Calculated properties

orthorhombic ordered Mg0.5Zn0.5Se (Cmmm, #65); SevenNet-l3i5 (machine-learned potential); shear modulus (VRH average): 11.83 GPa; Hill-averaged Young's modulus: 32.64 GPa; Hill-averaged Poisson ratio: 0.380; longitudinal acoustic velocity (polycrystalline average): 3.967 km s⁻¹; aggregate shear-wave velocity VS: 1.748 km s⁻¹; elastic Debye temperature θD: 196.9 K
SnGeSi6 (R3m); GFN1-xTB (tight binding); shear modulus (VRH average): 36.89 GPa; Hill-averaged Young's modulus: 96.29 GPa; elastic tensor component C11: 136.2 GPa; elastic tensor component C12: 60.89 GPa; elastic tensor component C13: 52.63 GPa; elastic tensor component C33: 136.2 GPa
CuAu-ordered GaAlN2 (P-4m2); PET-OMat-S (machine-learned potential); shear modulus (VRH average): 115.2 GPa; Hill-averaged Young's modulus: 285.0 GPa; relative energy E_rel (reference: Pmn21 structure): 9.73 meV/atom; Hill-averaged Poisson ratio: 0.236; HV (empirical estimate): 17.40 GPa; longitudinal acoustic velocity (polycrystalline average): 8.494 km s⁻¹
rhombohedral ordered BiIn0.5Ga0.5O3 (R3, #146); MACE-MPA-0 (machine-learned potential); shear modulus (VRH average): 41.85 GPa; Hill-averaged Young's modulus: 113.4 GPa; elastic tensor component C11: 217.5 GPa; elastic tensor component C12: 123.8 GPa; elastic tensor component C13: 95.56 GPa; elastic tensor component C33: 147.1 GPa
fluorite-type SnO2 (Fm-3m, #225); rigid-ion Morse (force field); shear modulus (VRH average): 99.45 GPa; Hill-averaged Young's modulus: 261.1 GPa; elastic tensor component C11: 616.2 GPa; elastic tensor component C12: 40.71 GPa; elastic tensor component C44: 39.39 GPa; Hill-averaged Poisson ratio: 0.313 [expt.: SnO2 (P42/mnm): shear modulus = 98 GPa (polycrystal, 293 K), Young's modulus = 263 GPa (298 K), Poisson's ratio = 0.29 (298 K)]
orthorhombic BaCoOSe (Cmcm, #63); SevenNet-l3i5 (machine-learned potential); shear modulus (VRH average): 20.17 GPa; Hill-averaged Young's modulus: 51.77 GPa
hexagonal CdSe (P63/mmc, #194); PBEsol; shear modulus (VRH average): 13.02 GPa; Hill-averaged Young's modulus: 36.79 GPa; elastic tensor component C11: 91.45 GPa; elastic tensor component C12: 60.14 GPa; elastic tensor component C13: 53.44 GPa; elastic tensor component C33: 117.5 GPa [expt.: CdSe (P63mc): shear modulus = 15.29 GPa (polycrystal, 295 K, from pulse-echo speeds of sound), Young's modulus = 42 GPa]
monoclinic Y4SbO4Cl (C2/m, #12); SevenNet-l3i5 (machine-learned potential); shear modulus (VRH average): 24.13 GPa; Hill-averaged Young's modulus: 65.00 GPa
orthorhombic ordered AlAs0.75Sb0.25 (Pmm2, #25); PET-MAD-S 1.6 (machine-learned potential); shear modulus (VRH average): 36.50 GPa; Hill-averaged Young's modulus: 91.55 GPa
monoclinic InGa5P2As4 (Pm, #6); PET-OMAD-S (machine-learned potential); shear modulus (VRH average): 36.05 GPa; Hill-averaged Young's modulus: 91.46 GPa; Hill-averaged Poisson ratio: 0.269; HV (empirical estimate): 5.443 GPa; longitudinal acoustic velocity (polycrystalline average): 4.757 km s⁻¹; aggregate shear-wave velocity VS: 2.676 km s⁻¹
rhombohedral ordered InP0.75As0.25 (R-3m, #166); MACE-MPA-0 (machine-learned potential); shear modulus (VRH average): 32.65 GPa; Hill-averaged Young's modulus: 85.46 GPa; elastic tensor component C11: 117.4 GPa; elastic tensor component C12: 52.16 GPa; elastic tensor component C13: 56.19 GPa; elastic tensor component C33: 107.5 GPa
hexagonal Ru3Cu (P-6m2, #187); PET-OMat-S (machine-learned potential); shear modulus (VRH average): 122.4 GPa; Hill-averaged Young's modulus: 313.2 GPa; elastic tensor component C11: 447.4 GPa; elastic tensor component C12: 142.9 GPa; elastic tensor component C13: 143.2 GPa; elastic tensor component C33: 384.4 GPa
trigonal ordered Ga0.5Al0.5P0.5Sb0.5 (P3m1, #156); PBE+D3; shear modulus (VRH average): 36.31 GPa; Hill-averaged Young's modulus: 91.34 GPa; elastic tensor component C11: 116.6 GPa; elastic tensor component C12: 40.60 GPa; elastic tensor component C13: 27.88 GPa
trigonal TaMo2CrN4 (P3m1, #156); MACE-MPA-0 (machine-learned potential); shear modulus (VRH average): 162.1 GPa; Hill-averaged Young's modulus: 422.3 GPa; elastic tensor component C11: 543.6 GPa; elastic tensor component C12: 224.6 GPa; elastic tensor component C13: 248.4 GPa; elastic tensor component C33: 713.5 GPa
hawleyite (CdS); PET-OMAD-S (machine-learned potential); shear modulus (VRH average): 16.37 GPa; Hill-averaged Young's modulus: 45.01 GPa; elastic tensor component C11: 72.04 GPa; elastic tensor component C12: 54.06 GPa; elastic tensor component C44: 24.43 GPa; Hill-averaged Poisson ratio: 0.375 [expt.: CdS (P63mc): Poisson's ratio = 0.364 (isotropic average of measured elastic constants); CdS (hexagonal, P63mc): shear modulus = 15 GPa (293 K, polycrystal average from single-crystal data), Young's modulus = 42 GPa (293 K, polycrystal average from single-crystal data)]
zinc-blende Si0.5Ge0.5; GFN1-xTB (tight binding); shear modulus (VRH average): 39.14 GPa; Hill-averaged Young's modulus: 100.3 GPa; elastic tensor component C11: 114.4 GPa; elastic tensor component C12: 57.32 GPa; elastic tensor component C44: 48.35 GPa
hexagonal In2ScAlO6 (P-6m2, #187); r²SCAN; shear modulus (VRH average): 75.82 GPa; Hill-averaged Young's modulus: 200.3 GPa; elastic tensor component C11: 286.1 GPa; elastic tensor component C12: 168.3 GPa; elastic tensor component C13: 119.9 GPa
trigonal ZrWN2 (P3m1, #156); SevenNet-0 (machine-learned potential); shear modulus (VRH average): 98.33 GPa; Hill-averaged Young's modulus: 267.5 GPa; elastic tensor component C11: 428.1 GPa; elastic tensor component C12: 241.8 GPa; elastic tensor component C13: 224.3 GPa; elastic tensor component C33: 680.5 GPa
monoclinic Zn2BiNbN4 (Pm, #6); PET-OMAD-S (machine-learned potential); shear modulus (VRH average): 53.96 GPa; Hill-averaged Young's modulus: 142.3 GPa; Hill-averaged Poisson ratio: 0.319; longitudinal acoustic velocity (polycrystalline average): 5.115 km s⁻¹; aggregate shear-wave velocity VS: 2.637 km s⁻¹; elastic Debye temperature θD: 373.2 K
orthorhombic MgZnSiO4 (Imma, #74); MACE-MPA-0 (machine-learned potential); shear modulus (VRH average): 69.51 GPa; Hill-averaged Young's modulus: 182.4 GPa
rock-salt VN (Fm-3m, #225); GFN1-xTB (tight binding); shear modulus (VRH average): 44.07 GPa; Hill-averaged Young's modulus: 121.3 GPa; elastic tensor component C11: 214.2 GPa; elastic tensor component C12: 137.2 GPa; elastic tensor component C44: 48.24 GPa; Hill-averaged Poisson ratio: 0.376 [expt.: shear modulus = 142 GPa (NaCl type), Young's modulus = 380 GPa (cubic, 298 K); VN (Fm-3m): C11 = 533 GPa (film, line-focus acoustic microscopy), C12 = 135 GPa (film, line-focus acoustic microscopy), C44 = 133 GPa (film, line-focus acoustic microscopy), Poisson's ratio = 0.256 (film, VRH average of measured elastic constants)]
hexagonal PbS (P63/mmc, #194), started as NiAs type; r²SCAN+rVV10; shear modulus (VRH average): 27.63 GPa; Hill-averaged Young's modulus: 71.67 GPa; total energy with respect to the NaCl-type structure: 68.31 meV/atom; Hill-averaged Poisson ratio: 0.297; longitudinal acoustic velocity (polycrystalline average): 3.579 km s⁻¹; aggregate shear-wave velocity VS: 1.923 km s⁻¹ [expt.: PbS (Fm-3m): Poisson's ratio = 0.28 (300 K, ultrasonic pulse-echo), longitudinal speed of sound = 3.65 km/s (from the elastic moduli and density), transverse speed of sound = 1900 m/s (300 K, ultrasonic pulse-echo); PbS (galena, Fm-3m): shear modulus = 32.6 GPa (isotropic mean value for mineral); PbS (rock salt, Fm-3m): Young's modulus = 70.2 GPa (ultrasonic sound velocity)]
cubic PtAg3 (Pm-3m, #221); EAM (force field); shear modulus (VRH average): 44.22 GPa; Hill-averaged Young's modulus: 120.1 GPa; elastic tensor component C11: 174.9 GPa; elastic tensor component C12: 124.5 GPa; elastic tensor component C44: 64.35 GPa; Hill-averaged Poisson ratio: 0.358
monoclinic TiTa2IrCo8 (Cm, #8); PET-OMat-S (machine-learned potential); shear modulus (VRH average): 119.4 GPa; Hill-averaged Young's modulus: 301.1 GPa
monoclinic MgMnO2 (Cm, #8); PET-OMat-S (machine-learned potential); shear modulus (VRH average): 36.67 GPa; Hill-averaged Young's modulus: 98.78 GPa; largest normal-mode wavenumber at the simulation cell's Brillouin-zone center: 506.6 1/cm; Hill-averaged Poisson ratio: 0.347; longitudinal acoustic velocity (polycrystalline average): 6.697 km s⁻¹; aggregate shear-wave velocity VS: 3.243 km s⁻¹
tetragonal TiTaCoAl5 (P4/mmm, #123); SevenNet-l3i5 (machine-learned potential); shear modulus (VRH average): 26.91 GPa; Hill-averaged Young's modulus: 75.30 GPa; elastic tensor component C11: 156.9 GPa; elastic tensor component C12: 149.7 GPa; elastic tensor component C13: 87.29 GPa; elastic tensor component C33: 168.5 GPa
Ba2TiNbO6 (P4/mmm); MACE-MPA-0 (machine-learned potential); shear modulus (VRH average): 87.55 GPa; Hill-averaged Young's modulus: 221.7 GPa; elastic tensor component C11: 285.6 GPa; elastic tensor component C12: 96.81 GPa; elastic tensor component C13: 98.67 GPa; elastic tensor component C33: 263.0 GPa
tetragonal KYSi2O6 (I-42m, #121); MACE-MPA-0+D3(BJ) (machine-learned potential); shear modulus (VRH average): 161.0 GPa; Hill-averaged Young's modulus: 391.1 GPa; elastic tensor component C11: 497.1 GPa; elastic tensor component C12: 41.05 GPa; elastic tensor component C13: 163.1 GPa; elastic tensor component C33: 328.7 GPa
gamma′-Co4N, on the lattice of Mn4N; SevenNet-l3i5 (machine-learned potential); shear modulus (VRH average): 45.00 GPa; Hill-averaged Young's modulus: 125.5 GPa; elastic tensor component C11: 261.1 GPa; elastic tensor component C12: 165.2 GPa; elastic tensor component C44: 43.15 GPa
orthorhombic ordered AlP0.75As0.25 (Amm2, #38); GFN1-xTB (tight binding); shear modulus (VRH average): 35.64 GPa; Hill-averaged Young's modulus: 91.37 GPa; Hill-averaged Poisson ratio: 0.282; HV (empirical estimate): 5.382 GPa; longitudinal acoustic velocity (polycrystalline average): 6.625 km s⁻¹; aggregate shear-wave velocity VS: 3.652 km s⁻¹
trigonal Cd3HgZn2S6 (P3m1, #156); PET-MAD-S 1.6 (machine-learned potential); shear modulus (VRH average): 18.33 GPa; Hill-averaged Young's modulus: 50.09 GPa; elastic tensor component C11: 83.81 GPa; elastic tensor component C12: 49.29 GPa; elastic tensor component C13: 46.71 GPa; elastic tensor component C33: 111.3 GPa
fcc Fe (Fm-3m); PET-OMat-S (machine-learned potential) (remark: not the ground state); shear modulus (VRH average): 99.39 GPa; Hill-averaged Young's modulus: 227.2 GPa; elastic tensor component C11: 165.5 GPa; elastic tensor component C12: 76.19 GPa; elastic tensor component C44: 168.4 GPa; Hill-averaged Poisson ratio: 0.143 [expt.: Young's modulus = 120 GPa (austenite (fcc), 1185 K, dynamic technique), C11 = 154 GPa (fcc, 1428 K), C12 = 122 GPa (γ (fcc), single crystal, 1428 K, adiabatic, approximate), C44 = 77 GPa (γ (fcc), single crystal, 1428 K, adiabatic, approximate); Fe (Im-3m): shear modulus = 82.19 GPa (single crystal, resonant ultrasound at room temperature), Poisson's ratio = 0.293 (293 K, soft)]